Calculations on rutile VO2 in P42/mnm (+2.4% biaxial strain in the (110) plane, other dimensions held) with LDA yield a net moment of 0.33 μB/atom.
Calculations on NiPt in R-3m with LDA yield a net moment of 0.46 μB/atom. In experiments on NiPt (disordered, Fm-3m), the saturation moment per atom is 0.25 μB (disordered, vibrating sample magnetometer).
With PBE+U, we obtain for Rb4VO4 in P-1 a net moment of 0.11 μB/atom.
With GGA-PBEsol, we obtain for a 2D form of NdLaI4 a net moment of 0.70 μB/atom.
Calculations on VPtTe4 in P2/m (+2% biaxial strain parallel to (001)) with vdW-DF-cx yield a net moment of 0.27 μB/atom.
With PBE+U, we obtain for Ca2CuNi2O5 in Cmmm a net moment of 0.00 μB/atom.
With GGA-PBE, we obtain for Co2P-type MnFeP a net moment of 0.81 μB/atom.
With GGA-PBE, we obtain for HfV6Al6 in P6/mmm a net moment of 0.00 μB/atom.
With GGA-PBEsol, we obtain for Na2Mn3VO8 in R-3m a net moment of 0.70 μB/atom.
With GGA-PBE, we obtain for FeCoNi2 in Pmm2 a net moment of 1.37 μB/atom.
Calculations on Ce3TaO6Cl3 in P63/m (+2.4% biaxial strain in the (0001) plane) with GGA-PBEsol yield a net moment of 0.15 μB/atom.
With MS2, we obtain for D03 Fe3Ge a net moment of 1.54 μB/atom. Experiment gives it a saturation moment per atom of 1.323 μB (saturation magnetisation).
With LDA, we obtain for antiperovskite MnFe3N (uniaxial strain ε = -1% along [110]) a net moment of 1.96 μB/atom.
With optB88-vdW, we obtain for Ti2Cl3I3 in Amm2 a net moment of 0.00 μB/atom.
Calculations on TiNiSi3 in Cmmm with GGA-PBE yield a net moment of 0.00 μB/atom.
Calculations on MnFe2Co2Ni7 in P-4m2 with MS2 yield a net moment of 1.41 μB/atom.
With r2SCAN+rVV10, we obtain for Cu3Si4O12 in Im-3 a net moment of 0.05 μB/atom.
With WC, we obtain for VNbC2 in P-6m2 (5 GPa) a net moment of 0.14 μB/atom.
With rev-vdW-DF2, we obtain for MoO2 in I41/amd a net moment of 0.61 μB/atom.
With r²SCAN, we obtain for Ag2FeGaF7 in Imma a net moment of 0.00 μB/atom.
With r²SCAN, we obtain for Ba2SbVO6 in Pm (remark: doubtful: the k-mesh, or the interpolation on it, may be too coarse) a net moment of 0.07 μB/atom.
Calculations on FeRuCo2Ni2 in Pm (uniaxial strain ε = -1% along [010]) with GGA-PBE yield a net moment of 1.14 μB/atom.
With GGA-PBEsol, we obtain for MoNiSi in F-43m a net moment of 0.44 μB/atom.
Calculations on ZrCo6Ge6 in P6/mmm with GGA-PBE yield a net moment of 0.00 μB/atom.
Calculations on Ni in Fm-3m with GGA-PBE yield a net moment of 0.63 μB/atom. Measurements on Ni (Fm-3m) find a saturation moment per atom of 0.6 μB (bulk value).
Calculations on BaInCrO4 in P-6 with r²SCAN yield a net moment of 0.14 μB/atom.
With PBE+U, we obtain for Mg2FeAs2O8 in P21/c a net moment of 0.31 μB/atom.
With GGA-PBE, we obtain for gamma′-Fe4C (uniaxial strain ε = +1.5% along [111]) a net moment of 1.64 μB/atom.
With GGA-PBEsol, we obtain for HfMnPb2Si2 in C2/m a net moment of 0.56 μB/atom.
With SCAN, we obtain for CoNi3 in P63/mmc a net moment of 1.02 μB/atom. Measurements on Co0.25Ni0.75 (alloy, Fm-3m) find a saturation moment per atom of 0.89 μB.
Calculations on PdRuFe4 in Cmme with GGA-PBE yield a net moment of 1.89 μB/atom.
Calculations on RuNbO4 in Cmmm (+2% biaxial strain parallel to (001)) with r²SCAN yield a net moment of 0.21 μB/atom.